Calculated properties

formula & symmetry & functional & result & lab value \\
\hline
Nb$_3$Te$_4$Se$_2$ & C2/m, #12 & r2SCAN+rVV10 & fully quasi-harmonic mean linear thermal expansivity at T = 300 K computed with r2SCAN 18.7 10⁻⁶/K; fraction of the positive contribution to thermal expansion canceled by modes with negative Grüneisen parameters at 300 K (r2SCAN) 0.00 %; product of the modulus of elasticity E and the squared mean coefficient of linear thermal expansion at 300 K from r2SCAN with van der Waals corrections 16.1 J/(m³ K²) & - \\
zircon-type PrVO$_4$ & - & DFT-r2SCAN & fully quasi-harmonic mean linear thermal expansivity at T = 300 K computed with r2SCAN 3.4 10⁻⁶/K; fraction of the positive contribution to thermal expansion canceled by modes with negative Grüneisen parameters at 300 K (r2SCAN) 29 % & - \\
α-Zn$_3$V$_2$O$_8$ & - & DFT-r2SCAN & fully quasi-harmonic mean linear thermal expansivity at T = 300 K computed with r2SCAN 11.2 10⁻⁶/K; fraction of the positive contribution to thermal expansion canceled by modes with negative Grüneisen parameters at 300 K (r2SCAN) 0.00 % & linear thermal expansion coefficient 18.1 10⁻⁶/K (298 to 873 K, mean coefficient) \\
Zn$_2$GeS$_4$ & I$\bar{4}$2m, #121 & r2SCAN+rVV10 & fully quasi-harmonic mean linear thermal expansivity at T = 300 K computed with r2SCAN 8.7 10⁻⁶/K; fraction of the positive contribution to thermal expansion canceled by modes with negative Grüneisen parameters at 300 K (r2SCAN) 1 %; min. directional CLTE (r2SCAN, 300 K) 2.5 10⁻⁶/K; highest linear thermal expansivity over all directions at 300 K from r2SCAN 11.5 10⁻⁶/K & - \\
Sc$_5$Si$_2$Te$_2$ & Cmcm, #63 & DFT-r2SCAN & fully quasi-harmonic mean linear thermal expansivity at T = 300 K computed with r2SCAN 14.4 10⁻⁶/K; fraction of the positive contribution to thermal expansion canceled by modes with negative Grüneisen parameters at 300 K (r2SCAN) 0.00 %; absolute difference between the r2SCAN mean linear thermal expansion coefficient at 300 K and 21 × 10⁻⁶/K 7.8 10⁻⁶/K & - \\
AgAlTe2 & I-42d & r2SCAN+rVV10 & fully quasi-harmonic mean linear thermal expansivity at T = 300 K computed with r2SCAN 7.0 10⁻⁶/K; fraction of the positive contribution to thermal expansion canceled by modes with negative Grüneisen parameters at 300 K (r2SCAN) 28 % & - \\
manganese chromium sulfide (MnCr$_2$S$_4$) & C2/m, #12 & DFT-r2SCAN & fully quasi-harmonic mean linear thermal expansivity at T = 300 K computed with r2SCAN 11.1 10⁻⁶/K; fraction of the positive contribution to thermal expansion canceled by modes with negative Grüneisen parameters at 300 K (r2SCAN) 0.00 % & - \\
ordered Mg$_{0.25}$Cd$_{0.75}$S & P$\bar{4}$3m, #215 & r2SCAN+rVV10 & fully quasi-harmonic mean linear thermal expansivity at T = 300 K computed with r2SCAN 3.9 10⁻⁶/K; fraction of the positive contribution to thermal expansion canceled by modes with negative Grüneisen parameters at 300 K (r2SCAN) 48 %; mean linear CTE mismatch with 17 × 10⁻⁶/K at 300 K (dispersion-corrected r2SCAN) 13.23 10⁻⁶/K & - \\
Rh4Zn3Ge & P4/mmm & DFT-r2SCAN & fully quasi-harmonic mean linear thermal expansivity at T = 300 K computed with r2SCAN 11.7 10⁻⁶/K; fraction of the positive contribution to thermal expansion canceled by modes with negative Grüneisen parameters at 300 K (r2SCAN) 0.00 % & - \\
CrGeO$_4$ & Cmmm, #65 & DFT-r2SCAN & fully quasi-harmonic mean linear thermal expansivity at T = 300 K computed with r2SCAN 5.6 10⁻⁶/K; fraction of the positive contribution to thermal expansion canceled by modes with negative Grüneisen parameters at 300 K (r2SCAN) 1 %; thermal pressure slope ΔP$_{th}$/ΔT from 300 to 1000 K (r2SCAN) 4.80 MPa/K & - \\
ordered Hf$_{0.375}$Zr$_{0.625}$N & P$\bar{3}$m1, #164 & DFT-r2SCAN & fully quasi-harmonic mean linear thermal expansivity at T = 300 K computed with r2SCAN 6.2 10⁻⁶/K; fraction of the positive contribution to thermal expansion canceled by modes with negative Grüneisen parameters at 300 K (r2SCAN) 0.00 %; thermal pressure slope ΔP$_{th}$/ΔT from 300 to 1000 K (r2SCAN) 5.47 MPa/K & - \\
nickel manganese iron sulfide (NiMnFeS$_4$) & Imma, #74 & DFT-r2SCAN & fully quasi-harmonic mean linear thermal expansivity at T = 300 K computed with r2SCAN 10.8 10⁻⁶/K; fraction of the positive contribution to thermal expansion canceled by modes with negative Grüneisen parameters at 300 K (r2SCAN) 0.00 % & - \\
ordered Ga$_{0.75}$Al$_{0.25}$N & Pm, #6 & DFT-r2SCAN & fully quasi-harmonic mean linear thermal expansivity at T = 300 K computed with r2SCAN 3.7 10⁻⁶/K; fraction of the positive contribution to thermal expansion canceled by modes with negative Grüneisen parameters at 300 K (r2SCAN) 0.00 % & - \\
Ho$_2$SeS$_2$ & Immm, #71 & DFT-r2SCAN & fully quasi-harmonic mean linear thermal expansivity at T = 300 K computed with r2SCAN 7.6 10⁻⁶/K; fraction of the positive contribution to thermal expansion canceled by modes with negative Grüneisen parameters at 300 K (r2SCAN) 12 % & - \\
CuIn$_2$PS$_2$ & I$\bar{4}$m2, #119 & r2SCAN+rVV10 & fully quasi-harmonic mean linear thermal expansivity at T = 300 K computed with r2SCAN 7.2 10⁻⁶/K; fraction of the positive contribution to thermal expansion canceled by modes with negative Grüneisen parameters at 300 K (r2SCAN) 18 %; highest linear thermal expansivity over all directions at 300 K from r2SCAN 7.9 10⁻⁶/K; min. directional CLTE (r2SCAN, 300 K) 4.8 10⁻⁶/K; minimum axial CTE at 300 K (r2SCAN+vdW) 4.8 10⁻⁶/K & - \\
Zn2SiO4-III & Pnma & r2SCAN+rVV10 & fully quasi-harmonic mean linear thermal expansivity at T = 300 K computed with r2SCAN 2.1 10⁻⁶/K; fraction of the positive contribution to thermal expansion canceled by modes with negative Grüneisen parameters at 300 K (r2SCAN) 45 % & Zn2SiO4 (R-3): linear thermal expansion coefficient 3.18 10⁻⁶/K (298 to 1273 K) \\
zinc titanium nitride (ZnTi$_5$N$_6$) & C2/m, #12 & DFT-r2SCAN & fully quasi-harmonic mean linear thermal expansivity at T = 300 K computed with r2SCAN 9.3 10⁻⁶/K; fraction of the positive contribution to thermal expansion canceled by modes with negative Grüneisen parameters at 300 K (r2SCAN) 0.00 % & - \\
Mg2ZnS3 & Cc & r2SCAN+rVV10 & fully quasi-harmonic mean linear thermal expansivity at T = 300 K computed with r2SCAN 5.5 10⁻⁶/K; fraction of the positive contribution to thermal expansion canceled by modes with negative Grüneisen parameters at 300 K (r2SCAN) 28 %; mean linear CTE mismatch with 17 × 10⁻⁶/K at 300 K (dispersion-corrected r2SCAN) 11.59 10⁻⁶/K & - \\
ilmenite-type MgTiO$_3$ & - & DFT-r2SCAN & fully quasi-harmonic mean linear thermal expansivity at T = 300 K computed with r2SCAN 8.4 10⁻⁶/K; fraction of the positive contribution to thermal expansion canceled by modes with negative Grüneisen parameters at 300 K (r2SCAN) 0.00 % & linear thermal expansion coefficient 9.2 10⁻⁶/K (313 to 673 K, commercial dielectric ceramic grade) \\
Sc$_3$SbTe$_2$ & R$\bar{3}$m, #166 & r2SCAN+rVV10 & fully quasi-harmonic mean linear thermal expansivity at T = 300 K computed with r2SCAN 12.4 10⁻⁶/K; fraction of the positive contribution to thermal expansion canceled by modes with negative Grüneisen parameters at 300 K (r2SCAN) 0.00 % & - \\
Ca-Ni-Al compound CaNi$_2$Al & P6$_3$/mmc, #194 & DFT-r2SCAN & fully quasi-harmonic mean linear thermal expansivity at T = 300 K computed with r2SCAN 12.2 10⁻⁶/K; min. directional CLTE (r2SCAN, 300 K) 8.2 10⁻⁶/K; highest linear thermal expansivity over all directions at 300 K from r2SCAN 19.0 10⁻⁶/K & - \\
CaMn2As2 & P-3m1 & DFT-r2SCAN & fully quasi-harmonic mean linear thermal expansivity at T = 300 K computed with r2SCAN 13.5 10⁻⁶/K; fraction of the positive contribution to thermal expansion canceled by modes with negative Grüneisen parameters at 300 K (r2SCAN) 0.00 % & - \\
vanadium phosphide (V$_2$P) & Pnma, #62 & DFT-r2SCAN & fully quasi-harmonic mean linear thermal expansivity at T = 300 K computed with r2SCAN 8.7 10⁻⁶/K; fraction of the positive contribution to thermal expansion canceled by modes with negative Grüneisen parameters at 300 K (r2SCAN) 0.00 % & - \\
Sc$_2$SbTe & P6$_3$/mmc, #194 & r2SCAN+rVV10 & fully quasi-harmonic mean linear thermal expansivity at T = 300 K computed with r2SCAN 12.0 10⁻⁶/K; fraction of the positive contribution to thermal expansion canceled by modes with negative Grüneisen parameters at 300 K (r2SCAN) 0.00 % & - \\
D023-ZrGa$_3$ & I4/mmm, #139 & DFT-r2SCAN & fully quasi-harmonic mean linear thermal expansivity at T = 300 K computed with r2SCAN 14.7 10⁻⁶/K; fraction of the positive contribution to thermal expansion canceled by modes with negative Grüneisen parameters at 300 K (r2SCAN) 0.00 % & - \\
TaRuSb & F-43m & DFT-r2SCAN & fully quasi-harmonic mean linear thermal expansivity at T = 300 K computed with r2SCAN 5.9 10⁻⁶/K; fraction of the positive contribution to thermal expansion canceled by modes with negative Grüneisen parameters at 300 K (r2SCAN) 0.00 % & - \\
magnesium zinc nitride (Mg$_2$ZnN$_2$) & I4/mmm, #139 & DFT-r2SCAN & fully quasi-harmonic mean linear thermal expansivity at T = 300 K computed with r2SCAN 11.4 10⁻⁶/K; fraction of the positive contribution to thermal expansion canceled by modes with negative Grüneisen parameters at 300 K (r2SCAN) 0.00 %; min. directional CLTE (r2SCAN, 300 K) 4.1 10⁻⁶/K; highest linear thermal expansivity over all directions at 300 K from r2SCAN 14.1 10⁻⁶/K & - \\
chalcopyrite MgSiAs2 & I-42d & DFT-r2SCAN & fully quasi-harmonic mean linear thermal expansivity at T = 300 K computed with r2SCAN 5.1 10⁻⁶/K; fraction of the positive contribution to thermal expansion canceled by modes with negative Grüneisen parameters at 300 K (r2SCAN) 21 %; min. directional CLTE (r2SCAN, 300 K) -2.8 10⁻⁶/K; highest linear thermal expansivity over all directions at 300 K from r2SCAN 8.9 10⁻⁶/K; thermal expansion coefficient along the axis of lowest expansion at 300 K calculated with r2SCAN -2.8 10⁻⁶/K & - \\
Zn$_2$PN$_3$ & Cmc2$_1$, #36 & r2SCAN+rVV10 & fully quasi-harmonic mean linear thermal expansivity at T = 300 K computed with r2SCAN 4.9 10⁻⁶/K; fraction of the positive contribution to thermal expansion canceled by modes with negative Grüneisen parameters at 300 K (r2SCAN) 0.00 %; adiabatic compression heating coefficient at 300 K calculated with r²SCAN including dispersion 1.66 K/GPa & - \\
Sb$_4$Te$_3$ & R$\bar{3}$m, #166 & r2SCAN+rVV10 & fully quasi-harmonic mean linear thermal expansivity at T = 300 K computed with r2SCAN 19.3 10⁻⁶/K; dispersion-corrected r²SCAN fraction of the positive part of CTE(300 K) compensated by modes with γ$_i$ < 0 0.00 % & - \\
NiAs-type ScTe & P6$_3$/mmc, #194 & DFT-r2SCAN & fully quasi-harmonic mean linear thermal expansivity at T = 300 K computed with r2SCAN 13.5 10⁻⁶/K; fraction of the positive contribution to thermal expansion canceled by modes with negative Grüneisen parameters at 300 K (r2SCAN) 1 % & - \\
Mn-Ni compound MnNi$_4$ & Cmmm, #65 & DFT-r2SCAN & fully quasi-harmonic mean linear thermal expansivity at T = 300 K computed with r2SCAN 12.0 10⁻⁶/K; fraction of the positive contribution to thermal expansion canceled by modes with negative Grüneisen parameters at 300 K (r2SCAN) 0.00 % & - \\